First-principles data

We ran PBEsol on Cu2GaInO4 (space group P-3m1) and found that its volume is 12 Å^3/atom.
When Al5Cu3Zn2 (space group Cm) (+2.4% [001] uniaxial strain) is calculated with PBEsol, the volume is 15 Å^3/atom.
When ordered InSb0.75As0.25 (space group P3m1) is calculated with PBE, the volume is 35 Å^3/atom.
We ran PBEsol+D3 on hexagonal Li3Sb (space group P63/mmc) and found that its volume is 19 Å^3/atom. In experiments on it, the volume is 19.88 Å³/atom (diffraction).
When Cu3Au-type Ir3V is calculated with PBEsol, the volume is 14 Å^3/atom. Measurements on it find a volume of 13.83 Å³/atom (diffraction).
We ran PBE on BTi (space group P4/mmm) and found that its volume is 11 Å^3/atom. Experimentally, BTi (Pnma) has a volume of 10.67 Å³/atom (diffraction).
When ordered Ge0.25Si0.75O2 (space group P3m1) is calculated with rigid-ion Morse (force field), the volume is 18 Å^3/atom.
We ran PBEsol on O8TiV3 (space group Cm) (-1.2% (001) biaxial strain) and found that its volume is 11 Å^3/atom.